DFT results

ScZn₂Si (P4/mmm) was studied in GGA-PBEsol, where its bulk modulus equals 99 GPa.
Within LDA, V₂TiSiC₄ (P3m1) (uniaxial [0001] strain of +2.25%) is found to have a volume of 11 Å³ per atom.
Within r²SCAN, ordered Na₂CdSTe₀.₅Se₀.₅ (Cm) is found to have a volume of 25 Å³ per atom.
Mg₂Ni₃As (R-3m) was studied in SevenNet-0 (machine-learned potential), where its volume equals 14 Å³ per atom.
Within GGA-PBEsol, GaAl₆P₄As₃ (R3m) (under biaxial strain of +2% in the (11-20) plane) is found to have an energy relative to the unstrained cell of 8.626 meV/atom and a mean in-plane stress, positive in tension of 3.173 GPa.
wurtzite beryllium oxide (uniaxial [1-100] strain of +2%) was studied in evGW0@r2SCAN, where its computed band gap equals 11.0 eV. When unstrained BeO (wurtzite, P63mc) is measured, the band gap is 10.6 eV.
Pt₄P₃N₅ (R3) was studied in r²SCAN, where its volume equals 12 Å³ per atom.
Within r²SCAN, Ag₂GaBSe₂S₂ (C2) is found to have an energy of formation of -0.4 eV per atom.
Within AM05, Na₂GeClBr₃ (Immm) is found to have a hole mass (harmonic mean over directions) of 0.151 m_e.
NbAgCo₄ (F-43m) (fixed NbAgCu₄ cell) was studied in LDA, where its net moment equals 0.5 μB per atom.
Within r2SCAN+D3(BJ), MgAcGeBr (R-3m) is found to have a lowest optical phonon at the zone centre (negative if imaginary) of 36.82 cm⁻¹.
HfGeO₄ (hafnium germanate) (Pmmm) was studied in MN15-L, where its mean electron mass equals 0.31 electron masses.
NiAs-type barium oxide (under biaxial strain of -1% in the (10-10) plane) was studied in GGA-PBEsol, where its volume equals 20 Å³ per atom.
Within HISS, TiCu2Ga (F-43m) is found to have a computed band gap of 0.0 eV.
Within PET-MAD-S 1.6 (machine-learned potential), LaYAuZn (F-43m) is found to have a volume of 25 Å³ per atom.
Within r²SCAN, TaW₃ (P2/m) is found to have an electron-phonon coupling constant λ of 0.166 and an electrons' mean free path at 300 K of 27.06 nm.
Within HSE06, CuCd2GaS4 (I-4) is found to have a computed band gap of 1.8 eV.
Within HSE06, Cu₃VSSe₃ (R3m) is found to have a density of 4.803 g/cm³, a mean distance to the nearest neighbour of 2.274 Å, a lattice constant a of 7.853 Å, a lattice constant c of 9.916 Å and a mean distance from the Cu site to its 4 nearest neighbours of 2.387 Å.
Mg₂BiSbO₆ (R-3) was studied in SevenNet-0 (machine-learned potential) (remark: without LO-TO splitting), where its top optical phonon equals 657 cm⁻¹.
Within r²SCAN, Sc₂Co₅IrB₄ (Cmmm) is found to have a density of states within about 0.4 eV of the Fermi level of 0.489 states/eV per atom and a highest zone-centre vibration of the computed cell of 755.1 cm⁻¹.
Within LDA, BiN₂F₅ (Immm) ([010]–[100] shear strain: +2.4%) (remark: doubtful: it relaxed to a cell whose proportions differ from the given one's by over 8%) is found to have an energy relative to the unstrained cell of 0.037 meV/atom and a shear stress of 0.201 GPa.
Within GGA-PBEsol, ordered Ga₀.₆₂₅In₀.₃₇₅Sb (P3m1) is found to have an elastic constant C44 of 20.15 GPa, a Poisson's ratio (Hill average) of 0.280, a Vickers hardness (empirical estimate) of 3.667 GPa, a longitudinal speed of sound in a polycrystal of 3.760 km/s, a transverse speed of sound in a polycrystal of 2.079 km/s and an elastic Debye temperature of 220.0 K.
Sr₂CoAuP₂ (P-6m2) was studied in HSE06 (remark: doubtful: the run may have ended in a false, metastable or unconverged electronic or spin state), where its computed band gap equals 0.0 eV.
KAgSe (P4/nmm) was studied in HSE06, where its volume equals 26 Å³ per atom. When it is measured, the volume is 25.84 Å³/atom (diffraction).